Simulation summary

Calculations on Mg2SnGeAs4 in I-4 with DFT-HSE06 yield an atomic volume of 26 Å^3/atom.

Calculations on Mg3ZrIr4 in P4/mmm (using the Mg3TaIr4 cell parameters) with PBEsol+SOC yield a calculated band-gap energy of 0.0 eV.

Calculations on Sr3YO in Pm-3m with DFT-r2SCAN yield a density ρ of 3.793 g/cm3, a mean nearest-neighbor separation of 2.945 Å, an a of 5.440 Å and a mean distance d_avg of the 12 nearest atoms from the Y site of 3.847 Å.

With DFT-r2SCAN, we obtain for ZrGaAl2 in I4/mmm (at a pressure of 10 GPa) (remark: without LO-TO splitting) a maximum zone-center phonon frequency (no LO-TO splitting) of 346 1/cm.

With DFT-HSE06, we obtain for Sr2ScNbO6 in Fm-3m a calculated band-gap energy of 4.3 eV.

With DFT-PBEsol, we obtain for RbCd2BO3BrCl in R3 a longitudinal acoustic velocity (polycrystalline average) of 3.145 km/s, a S-wave velocity of the polycrystalline material of 1.536 km/s and a Debye temperature from elastic constants of 173.8 K.

With DFT-HSE06, we obtain for SnPbTi2O6 in P4mm a calculated direct band gap of 3.385 eV.

With optB86b-vdW, we obtain for Ni5SiAs in P4/mmm an atomic volume of 12 Å^3/atom.

Calculations on La3RuZn2 in P4/mmm with LAK yield a N(E) within ~0.2 eV of E_F of 0.935 states/eV per atom.

With DFT-PBEsol, we obtain for NbNi6Cd in P4/mmm an elastic stiffness coefficient c33 of 269.1 GPa, an elastic stiffness coefficient c44 of 116.3 GPa, a Poisson's ratio (Voigt–Reuss–Hill average) of 0.311, a longitudinal acoustic velocity (polycrystalline average) of 5.745 km/s, a S-wave velocity of the polycrystalline material of 3.006 km/s and a Debye temperature from elastic constants of 436.3 K.

With DSH, we obtain for KSbS2 in C2/c a calculated band-gap energy of 2.8 eV. As measured, it has a band gap of 1.67 eV (polycrystal, 300 K, database entry flagged as not calculated).

With HISS+SOC, we obtain for In2GaAlAs4 in Amm2 (using the In2GaAlSb4 cell parameters) (remark: doubtful: the gap is so narrow that the bands may be crossed or inverted) a calculated band-gap energy of 0.1 eV.